formula; symmetry; system; theory; cell volume per atom [Å3/atom]; observed
Mn3IrN; P-4m2; under uniaxial strain of -0.8% in the [100] direction; GGA-PBE; 11.5; unstrained Mn3IrN (Pm-3m): volume = 11.98 Å³/atom (diffraction)
KLi2CuO2; I4mm; -; MACE-MPA-0 (machine-learned potential); 13.6; -
CsMnI3 (cesium manganese triiodide); P6_3/mmc; -; CHGNet 0.3.0 (machine-learned potential); 42.4; volume = 40.42 Å³/atom (diffraction)
PtPd2NiSi4; Pm; under uniaxial strain of +2% in the [100] direction; MACE-MPA-0 (machine-learned potential); 14.3; -
In3P2As; P3m1; -; GGA-PBE; 27.7; -
InGaN2; P3m1; -; PET-OMat-S (machine-learned potential); 13.9; -
FeCo9; Amm2; under 3 GPa pressure; EAM (force field); 11.0; -
Mn2Ni4PbGa; R-3m; -; GGA-PBEsol; 12.9; -